HSE06 gives C5H4Br13Cu5N in No. 2 a calculated direct band gap of 1.90 eV. HSE06 gives K4Ca(CN2)3 in No. 229 a calculated direct band gap of 5.25 eV and a calculated E_gap with SO coupling of 4.92 eV. Experimentally, SrCuScS3 (Cmcm) has a band gap of 2.24 eV (powder, diffuse reflectance). HSE06 gives SrCuScS3 in No. 11 a calculated direct band gap of 1.49 eV and a calculated E_gap with SO coupling of 1.47 eV. r2SCAN+rVV10 gives ordered CaTe0.5S0.5 in No. 194 a calculated direct band gap of 2.58 eV and a calculated E_gap with SO coupling of 1.41 eV. HSE06 predicts that RaEu2NiO5 in No. 71 has a calculated direct band gap of 2.59 eV. HSE06 predicts that SrGe(BO3)2 in No. 148 has a calculated direct band gap of 6.84 eV and a calculated E_gap with SO coupling of 6.50 eV. HSE06 predicts that FrPrTe2 in No. 166 (remark: 4f levels left out) has a calculated direct band gap of 2.58 eV, a calculated E_gap with SO coupling of 1.60 eV and a calculated Eg^dir (with SOC) of 2.29 eV. HSE06 predicts that Ba2PaO4 in No. 55 has a calculated direct band gap of 0.34 eV. HSE06 predicts that CaZn2(O2)(PO4)2 in No. 60 has a calculated direct band gap of 3.43 eV. HSE06 predicts that Li2CaNpTe4 in No. 10 has a calculated direct band gap of 1.35 eV. HSE06 predicts that C8H10O5 in No. 4 has a calculated direct band gap of 4.94 eV and a calculated E_gap with SO coupling of 4.94 eV. HSE06 gives CsLiMnTe2 in No. 119 a calculated direct band gap of 3.11 eV and a calculated E_gap with SO coupling of 2.72 eV. r2SCAN gives Sr2UVS6 in P-1 a calculated direct band gap of 0.41 eV and a calculated E_gap with SO coupling of 0.18 eV. r2SCAN+rVV10 gives TlInI2 in Amm2 a calculated direct band gap of 1.75 eV and a calculated E_gap with SO coupling of 1.34 eV. HSE06 predicts that C24H12F8I2N6O2 in P-1 has a calculated direct band gap of 2.73 eV, a calculated E_gap with SO coupling of 2.70 eV and a calculated Eg^dir (with SOC) of 2.70 eV. HSE06 predicts that Cs2Ag3Br5 in No. 12 has a calculated direct band gap of 3.33 eV and a calculated E_gap with SO coupling of 3.15 eV. r2SCAN+rVV10 gives Ba4PdP2 in I-42d a calculated direct band gap of 0.77 eV. r2SCAN+rVV10 predicts that AgAsSe3F6 in No. 12 has a calculated direct band gap of 1.92 eV. r2SCAN predicts that KAgIrF6 in No. 149 has a calculated direct band gap of 0.53 eV. HSE06 predicts that CsHgNpS3 in No. 63 has a calculated direct band gap of 1.47 eV. HSE06 gives Rb2GdDyO4 in No. 164 (remark: 4f levels left out) a calculated direct band gap of 5.19 eV. HSE06 gives C2HCsN8 in No. 7 a calculated direct band gap of 5.08 eV and a calculated E_gap with SO coupling of 5.08 eV. In the lab, Sr2V2O7 (P-1) shows a band gap of 2.97 eV (powder, UV-visible absorption edge). HSE06 predicts that strontium pyrovanadate in No. 36 has a calculated direct band gap of 3.51 eV and a calculated E_gap with SO coupling of 2.81 eV. HSE06 predicts that C15H17N3O2S in No. 2 has a calculated direct band gap of 2.10 eV and a calculated E_gap with SO coupling of 2.01 eV.